DFT results

DFT (PBEsol) gives YAlN₂ (space group P3m1, trigonal) a bulk modulus of 138 GPa. DFT (r2SCAN) gives VPd2Al (space group Fm-3m) (on the lattice of VNi2Al) (remark: without LO-TO splitting) a highest zone-center phonon frequency of 382 cm-1. DFT (LDA) gives WMo₂Cr (space group F4̄3m, cubic) (-2.25% biaxial strain in the (001) plane) a lowest optical phonon at the zone centre (negative if imaginary) of 180.8 cm⁻¹. DFT (PBEsol) gives CsSrScI₆ (space group P312, trigonal) an elastic constant C33 of 7.36 GPa, an elastic constant C44 of 4.15 GPa, a Poisson's ratio (Hill average) of 0.367, a longitudinal speed of sound in a polycrystal of 1.785 km/s, a transverse speed of sound in a polycrystal of 0.819 km/s and an elastic Debye temperature of 74.43 K. PET-MAD-S 1.6+D3(BJ) (machine-learned potential) predicts that SnPtS₂Se₂ (space group C2/m, monoclinic) (+1.6% uniaxial strain along [001]) (remark: without LO-TO splitting) has a highest zone-center phonon frequency of 320 cm-1. hybrid DFT (HSE06) predicts that HgPb₃Se₃Te (space group R3m, rhombohedral) has a lowest optical phonon at the zone centre (negative if imaginary) of 30.22 cm⁻¹. DFT (PBEsol) predicts that BeCdSe₂ (space group Cm, monoclinic) (-2.25% biaxial strain in the (010) plane) has a volume of 21.2 Å³/atom. hybrid DFT (HSE06) predicts that SnB₂TiO₆ (space group R3̄, rhombohedral) has a calculated smallest direct gap of 3.429 eV. hybrid DFT (HSE06) predicts that Ni₃Sn (space group P6₃/mmc, hexagonal) has a volume of 12.5 Å³/atom. In the lab, it shows a volume of 12.89 Å³/atom (diffraction). LDA (VWN) predicts that NaTbO2 (space group I41/amd) (+1% biaxial strain in the (001) plane) has a net magnetic moment of 1.50 μB/atom. DFT (PBEsol) gives Na₂CoSnI₆ (space group R3, rhombohedral) a largest spin moment on one atom of 1.994 μB. HSEsol gives rhombohedral perovskite KNbO₃ (-1.5% uniaxial strain along [1-100]) a calculated smallest direct gap of 4.343 eV. mTASK gives Mg3Mn2HgSe6 (space group P3m1) (on the lattice of Mg3Mn2HgS6) a largest spin moment on one atom of 4.591 μB. DFT (LDA) gives RhCo₃Al₄ (space group P4/mmm, tetragonal) a density of states within about 0.2 eV of the Fermi level of 0.473 states/eV per atom. DFT (PBEsol) gives GdGaO3 (space group R-3c) a lowest optical phonon at the zone centre (negative if imaginary) of -65.36 cm⁻¹. PET-OMat-S (machine-learned potential) predicts that HfTiMoZn (space group F4̄3m, cubic) has a longitudinal speed of sound in a polycrystal of 4.380 km/s, a transverse speed of sound in a polycrystal of 1.891 km/s and an elastic Debye temperature of 247.0 K. HISS gives AgInSTe (space group I2₁2₁2₁, orthorhombic) a calculated smallest direct gap of 1.515 eV. hybrid DFT (HSE06) gives SrAl2Se4 (space group Cccm) a calculated smallest direct gap of 4.089 eV. MACE-MPA-0 (machine-learned potential) predicts that LaIrAsO (space group P4/nmm, tetragonal) has a formation energy of -1.92 eV/atom. rev-vdW-DF2 predicts that YSc2InP (space group P4/mmm) has a density of states within about 0.4 eV of the Fermi level of 0.513 states/eV per atom. DFT (PBEsol) gives HfPbO₄ (space group Cmmm, orthorhombic) (on the lattice of HfSnO4) a calculated smallest direct gap of 1.502 eV. SG4 gives Nb₃Zn (space group Pm3̄m, cubic) a density of states within about 0.2 eV of the Fermi level of 1.248 states/eV per atom, a Drude plasma energy (mean over directions) of 6.542 eV and a resistivity times mean free path, ρλ (mean over directions) of 5.860 10⁻¹⁶ Ω m². SCAN+rVV10 gives AgCuCdSiSe₄ (space group I4̄, tetragonal) a calculated smallest direct gap of 0.602 eV. DFT (PBEsol) predicts that TaVCu₆Zn₄ (space group I4/mmm, tetragonal) (at 10 GPa) (remark: without LO-TO splitting) has a highest zone-center phonon frequency of 307 cm-1. PBE0+SOC gives ZnPbF6 (space group R-3) (+3% uniaxial strain along [1-100], other dimensions held) a calculated band gap of 4.89 eV. DFT (r2SCAN) predicts that SrPb₂Br₅Cl (space group Cm, monoclinic) (on the lattice of CaPb2Br5Cl) has a lowest optical phonon at the zone centre (negative if imaginary) of 21.60 cm⁻¹, a mean electronic relative permittivity of 3.937 and a long-wavelength refractive index (mean over directions) of 1.984. PET-OMat-S (machine-learned potential) predicts that Mg₂Pd₂Al (space group Immm, orthorhombic) has a shear modulus (Hill average) of 25.80 GPa, a Young's modulus (Hill average) of 70.09 GPa, a Poisson's ratio (Hill average) of 0.358, a longitudinal speed of sound in a polycrystal of 4.651 km/s, a transverse speed of sound in a polycrystal of 2.185 km/s and an elastic Debye temperature of 280.8 K. MACE-MPA-0 (machine-learned potential) predicts that CaVSb2 (space group R3m) (remark: doubtful: it relaxed to a cell whose proportions differ from the given one's by over 8%) has an elastic constant C44 of 29.57 GPa, a Poisson's ratio (Hill average) of 0.345, a longitudinal speed of sound in a polycrystal of 3.611 km/s, a transverse speed of sound in a polycrystal of 1.756 km/s and an elastic Debye temperature of 197.5 K. DFT (PBEsol) predicts that ordered ZnS₀.₇₅Se₀.₂₅ (space group P4̄m2, tetragonal) has a static dielectric constant of 9.4. DFT (r2SCAN) predicts that CaLaCd₂ (space group Fm3̄m, cubic) (on the lattice of CaLaRh2) has a calculated band gap of 0.00 eV. DFT (r2SCAN) predicts that ordered Mg₀.₂₅Hg₀.₂₅Zn₀.₅O (space group Pmm2, orthorhombic) has a volume of 13.0 Å³/atom. DFT (PBEsol) predicts that VRuFe₄ (space group F4̄3m, cubic) (on the lattice of TaRuFe4) (remark: doubtful) has a net magnetic moment of 0.96 μB/atom.